Computed values

DFT (PBEsol) run on α-Ga4GeO8, +1% biaxial strain parallel to (010) finished: hole mass (harmonic mean over directions) = 3.171 m_e, energy relative to the unstrained cell = 1.848 meV/atom, mean in-plane stress, positive in tension = 2.987 GPa
DFT (PBE) run on AlGaIn2P4 in Cm finished: hole mass (harmonic mean over directions) = 0.197 m_e
DFT (PBEsol) run on GeZr2O6 in Immm, at 4 GPa (remark: doubtful) finished: hole mass (harmonic mean over directions) = 1.076 m_e
rSCAN run on huntite-type Fe3LaB4O12 (remark: not the ground state; doubtful) finished: hole mass (harmonic mean over directions) = 2.501 m_e
rev-vdW-DF2 run on rhombohedral chromium tribromide, -1.5% biaxial strain parallel to (0001) finished: hole mass (harmonic mean over directions) = 2.838 m_e, largest spin moment on one atom = 2.893 μB, energy relative to the unstrained cell = 2.966 meV/atom, mean in-plane stress, positive in tension = -1.168 GPa [lab value: CrBr3 (R-3): ordered moment 2.74 μB (for Cr, extrapolated to 0 K, by neutron diffraction, on a powder)]
GLLB-SC run on Pt2ZnCdF12 in P-1 (remark: doubtful) finished: hole mass (harmonic mean over directions) = 4.175 m_e
DFT-LDA run on ZrHf2S2Se4, two-dimensional (2D) nanosheet, εyy = +2.25%, other strain components zero, y in-plane and ⊥ shortest lattice vector finished: hole mass (harmonic mean over directions) = 0.195 m_e
DFT (PBE) run on ZnCd3Se4 in P2_1, uniaxially strained by +1.5% along [001] finished: hole mass (harmonic mean over directions) = 0.214 m_e, energy relative to the unstrained cell = 0.819 meV/atom, uniaxial stress, positive in tension = 0.633 GPa
DFT (PBEsol) run on Mg4PbSeTe4 in R3m (remark: doubtful) finished: hole mass (harmonic mean over directions) = 1.017 m_e
r2SCAN meta-GGA run on Ge3Si3N8 in Imm2 finished: hole mass (harmonic mean over directions) = 0.757 m_e
DFT (PBEsol) run on AlLaSc2O6 in R3, cell parameters taken from Sc2InAlO6 finished: hole mass (harmonic mean over directions) = 1.730 m_e
DFT (PBE) run on half-Heusler NiLuSb (remark: doubtful: the gap is so narrow that the bands may be inverted) finished: hole mass (harmonic mean over directions) = 0.241 m_e [lab value: hole mass 1.2 m_e (300 K, density-of-states mass)]
WC run on In2ClBr in P4/mmm finished: hole mass (harmonic mean over directions) = 0.253 m_e, shear modulus (Hill average) = 10.28 GPa, Young's modulus (Hill average) = 27.82 GPa, elastic constant C11 = 44.21 GPa, elastic constant C12 = 25.45 GPa
DFT (PBE) run on lutetium tantalate (LuTaO4) in P-4m2 finished: hole mass (harmonic mean over directions) = 1.476 m_e
LAK run on AlIn5P6 in P-4m2 finished: hole mass (harmonic mean over directions) = 0.252 m_e
r2SCAN meta-GGA run on InScN2 in R-3m, uniaxially strained by +1.5% along [0001] finished: hole mass (harmonic mean over directions) = 0.432 m_e, energy relative to the unstrained cell = 2.870 meV/atom, uniaxial stress, positive in tension = 5.128 GPa
DFT (PBEsol) run on Ge5SnN8 in Pm, under biaxial strain of +1% in the (100) plane, other dimensions fixed (remark: doubtful) finished: hole mass (harmonic mean over directions) = 1.612 m_e
DFT (PBE) run on Cd5S4Se in R3m finished: hole mass (harmonic mean over directions) = 0.321 m_e
revTPSS run on NaBiF2I2 in P4mm (remark: doubtful) finished: hole mass (harmonic mean over directions) = 1.278 m_e
DFT-LDA run on Al3SbAs2 in P3m1 finished: hole mass (harmonic mean over directions) = 0.235 m_e
LAK run on moschelite (mercurous iodide), ε = +1.5% along [100], all other strain components zero (remark: doubtful) finished: hole mass (harmonic mean over directions) = 0.639 m_e
DFT (PBE) run on CdMg4O5 in R-3m (remark: doubtful) finished: hole mass (harmonic mean over directions) = 1.016 m_e
DFT (PBEsol) run on 8H-zinc sulfide, +1% biaxial strain parallel to (0001) finished: hole mass (harmonic mean over directions) = 0.361 m_e, energy relative to the unstrained cell = 1.654 meV/atom, mean in-plane stress, positive in tension = 1.534 GPa [lab value: unstrained ZnS (wurtzite, P63mc): hole mass 0.6 m_e]
rev-vdW-DF2 run on lithium sulfide (Li2S) in P4_2/mnm finished: hole mass (harmonic mean over directions) = 0.847 m_e